{"compound": "osmium (Os)", "space_group": "P63/mmc", "experiment": "C33 = 819.9 GPa (single crystal, 300 K), C44 = 259.2 GPa (single crystal, 300 K), C66 = 268 GPa (single crystal)", "method": "SCAN", "elastic modulus C33 [GPa]": 949, "elastic modulus C44 [GPa]": 298, "elastic modulus C66 [GPa]": 292}
{"compound": "rocksalt strontium telluride", "space_group": "Fm-3m", "method": "HSEsol", "elastic modulus C33 [GPa]": 87.4, "elastic modulus C44 [GPa]": 16.1, "elastic modulus C66 [GPa]": 16.1}
{"compound": "spinel-type potassium tetracyanocadmate", "method": "r2SCAN0", "elastic modulus C33 [GPa]": 22.4, "elastic modulus C44 [GPa]": 2.8, "elastic modulus C66 [GPa]": 2.8}
{"compound": "CSTi2 MAX phase", "method": "HSEsol", "elastic modulus C33 [GPa]": 419, "elastic modulus C44 [GPa]": 190, "elastic modulus C66 [GPa]": 133}